At the HSE06@PBE level, Na3SbS4 (space group I-43m) shows a calculated bandgap of 3.06 eV.
According to PBE0@PBE, Ge2SnSiO8 (space group Immm, #71) has a calculated minimum vertical band gap of 4.569 eV.
According to PET-MAD-S 1.6 (machine-learned potential), SiSbAsO7 (space group P6_3, #173) (+0.8% biaxial strain in the (11-20) plane) has a mean atomic volume of 13.9 A^3/atom.
According to PET-OMat-S (machine-learned potential), Co3Ge2S2 (space group R-3m) (-2.4% uniaxial strain along [0001]) has a mean atomic volume of 13.8 A^3/atom.
In experiments on Sb (R-3m), the bulk modulus is 40.4 GPa (piston-cylinder compression). At the PBE level, Sb (space group Pm-3m) shows a B0 of 54 GPa.
At the r2SCAN level, HfZr2N3 (space group C2/m, #12) (-1% uniaxial strain along [001]) shows a mean atomic volume of 11.8 A^3/atom.
At the PBE level, Al3GaSb2As2 (space group Cmm2, #35) (+1.2% biaxial strain in the (001) plane) shows a calculated minimum vertical band gap of 0.521 eV.
In experiments on ThS (Fm-3m), the volume is 22.80 Å³/atom (diffraction). According to r2SCAN, NaCl-type thorium monosulphide has a mean atomic volume of 23.4 A^3/atom.